Computed values

Task: estimate the AM05 result for AlIn3Se4 in Pm-3m.
Answer: V/N 23.6 Å³ per atom

Task: estimate the DFT (PBEsol) result for Ag2ZnF4 in I-4.
Answer: V/N 20.3 Å³ per atom

Q: What does r2SCAN meta-GGA give for MgH2 in Pnma?
A: The V/N is 8.1 Å³ per atom.
In experiments on MgH2 (P42/mnm), the volume is 10.27 Å³/atom (diffraction).

Task: estimate the r2SCAN+rVV10 result for orthorhombic Zr3B4 in Immm, No. 71.
Answer: V/N 12.1 Å³ per atom

Task: estimate the r2SCAN meta-GGA result for tetragonal BeGaAlSe4 in I-4, No. 82 (+0.8% isotropic strain within the (001) plane).
Answer: V/N 22.7 Å³ per atom

Task: estimate the r2SCAN meta-GGA result for Ba4BiAsO8 in Cmmm.
Answer: V/N 16.7 Å³ per atom

Task: estimate the PBEsol+D3 result for Na2SrPbI6 in R3.
Answer: V/N 38.7 Å³ per atom

Task: estimate the DFT (PBEsol) result for trigonal BaCaZn2Ga2 in P-3m1, No. 164.
Answer: V/N 23.4 Å³ per atom

Q: What does DFT (PBEsol) give for orthorhombic InNbO4 in Pnc2, No. 30 (-1.2% isotropic strain within the (001) plane)?
A: The V/N is 12.0 Å³ per atom.
Experiment gives unstrained InNbO4 (P2/c) a volume of 11.96 Å³/atom (diffraction).

Task: estimate the HSE06 hybrid DFT result for tetragonal LiZn2InO4 in I-42m, No. 121.
Answer: V/N 12.4 Å³ per atom

Q: What does DFT (PBEsol) give for tetragonal CaRh2GaSi in I4mm, No. 107 (10 GPa)?
A: The V/N is 15.9 Å³ per atom.

Q: What does r2SCAN+D4 give for triclinic Cd2Mg3ZnS2Se4 in P1, No. 1?
A: The V/N is 25.0 Å³ per atom.